Calculated properties

GGA-PBEsol predicts that In₂AlP₂As [#8] has a wavenumber of the lowest-lying optical phonon at the Brillouin zone centre (negative if imaginary) of 59.34 cm^-1. HSE gives double perovskite NaLa₂TaO₆ (uniaxial [100] strain of +1%) a calculated lowest direct band-gap energy E_dir of 5.849 eV. TM gives Sr₃ZnN₂O [#123] an average volume per atom of 18.4 Å3/atom. GGA-PBEsol predicts that Li₂SnGeS₄ [#121] (remark: without LO-TO splitting) has a highest-frequency Γ mode without LO–TO splitting of 407 cm^-1. Stillinger-Weber (force field) gives CdTe (at a pressure of 3 GPa) an average volume per atom of 31.4 Å3/atom. As measured, CdTe (F-43m) at ambient pressure has a volume of 34.01 Å³/atom (diffraction). GGA-PBEsol predicts that AlNi₂In [#194] has a wavenumber of the lowest-lying optical phonon at the Brillouin zone centre (negative if imaginary) of 106.0 cm^-1, a basal-plane ρe-ph at 300 K of 5.479 μΩ-cm, a 300 K lattice-scattering resistivity along c of 7.148 μΩ-cm, an electron-phonon interaction constant lambda of 0.179 and an electron mean free path at 300 K of 16.62 nm. rVV10 gives Sn₃S₂Se₂Te₂ [#156] (remark: without LO-TO splitting) a highest-frequency Γ mode without LO–TO splitting of 267 cm^-1. HSE gives Cu₂PSe₄ [#121] (remark: doubtful: it includes the strain energy of another functional's geometry) a formation enthalpy of -0.16 eV/atom. GGA-PBEsol gives CaCu₂Si [#194] a bulk resistivity at room temperature of 12.0 μΩ-cm. LDA gives WTe₂ [#160] an average volume per atom of 24.5 Å3/atom. HSE predicts that YMnFeAl₂C [#47] (remark: doubtful) has a frequency of the highest optical mode at Γ in the computed cell of 584.4 cm^-1. GGA-PBEsol predicts that TaHf3C4 [Pm-3m] has a near-Fermi-level density of states (DOS, window half-width ≈ 0.2 eV) of 0.194 states/eV per atom, an arithmetic mean of the Voigt and Reuss shear moduli of 212.1 GPa, a modulus of elasticity (Hill average) of 505.8 GPa, an elastic stiffness constant C11 of 603.1 GPa, an elastic stiffness constant C12 of 109.7 GPa and an elastic stiffness constant C44 of 191.7 GPa.